NdCuGa3 (I4mm): calculated and measured properties

Volume. In the lab it is 18.29 Å³/atom (200 K, diffraction). Calculations give 18.86 Å³/atom with MACE-MPA-0 (machine-learned potential), 18.67 Å³/atom with rMS-RPBEl, 18.99 Å³/atom with SevenNet-0 (machine-learned potential), 17.35 Å³/atom with LDA+U, 18.57 Å³/atom with DFT-HSE06, 18.51 Å³/atom with HSE12, 18.37 Å³/atom with DFT-r2SCAN and 18.06 Å³/atom with DFT-PBEsol.

Lattice constant a. In the lab it is 4.191 Å (200 K, diffraction) and 4.202 Å (293 K, diffraction). Calculations give 4.175 Å with DFT-PBEsol.

Lattice constant c. In the lab it is 10.415 Å (293 K, diffraction) and 10.409 Å (200 K, diffraction). Calculations give 10.36 Å with DFT-PBEsol.